## A15 V3Sb in Pm-3n
DFT-r2SCAN results
total magnetic moment per atom: 0.00 μB per atom

## tetragonal Zr<sub>3</sub>Mg<sub>2</sub>N<sub>5</sub> (001) surface in No. 139
DFT-PBEsol results
surface energy γ: 1.12 J m⁻²

## CsMg5H11 in P21
r2SCAN+rVV10 results
average surface energy γ<sub>avg</sub> of the Wulff particle: 0.27 J m⁻²
area fraction of the dominant facet family in the Wulff shape: 61 %
equilibrium morphology flatness: 2.89

## rhombohedral W<sub>2</sub>Ba<sub>3</sub>O<sub>9</sub> in No. 167
DFT-r2SCAN results
cell volume per atom: 14.9 Å³/atom
observed: volume = 14.77 Å³/atom (diffraction)

## Fe3Co3B2Sb in P42/mcm
DFT-PBEsol results
largest site-resolved magnetic moment: 2.13 μB
J<sub>s</sub>: 1.01 T
magnitude of the spin polarization at the Fermi level: 21 %
magnetic energy difference ΔE = E<sub>other</sub> − E<sub>FM</sub> (lowest-energy other order): 36 meV per magnetic atom

## tetragonal AlNi<sub>5</sub>P (112) surface in No. 123, no spin
DFT (LDA) results
work function: 5.21 eV

## triclinic KH<sub>2</sub>S<sub>3</sub> in No. 2
DFT-r2SCAN results
cell volume per atom: 22.0 Å³/atom

## Y2CF2 in P-3m1
DFT-r2SCAN results
modulus of rigidity (G): 75 GPa
modulus of elasticity in tension: 187 GPa

## monoclinic Ta<sub>2</sub>ZrO<sub>7</sub> in No. 15
HSEsol results
calculated bandgap energy: 4.88 eV

## triclinic Cd<sub>3</sub>Bi<sub>2</sub>OF<sub>10</sub> in No. 1
r2SCAN+rVV10 results
compression modulus: 70 GPa

## orthorhombic Ga<sub>2</sub>In<sub>2</sub>Ti<sub>7</sub>B<sub>8</sub> in No. 31
DFT-PBEsol results
cell volume per atom: 12.0 Å³/atom

## rhombohedral Cd<sub>4</sub>HgPd<sub>4</sub>Rh in No. 160
HSE06+D3 results
cell volume per atom: 16.1 Å³/atom

## hexagonal scandium monogermanide (ScGe) in No. 194
DFT-r2SCAN results
compression modulus: 81 GPa

## Co8Si in I4/mmm
DFT-r2SCAN results
calculated bandgap energy: 0.00 eV

## cubic TaBaO<sub>3</sub> (110) surface in No. 221
r2SCAN+rVV10 results
work function: 3.27 eV

## tetragonal BePt<sub>8</sub> in No. 139
DFT-r2SCAN results
total magnetic moment per atom: 0.00 μB per atom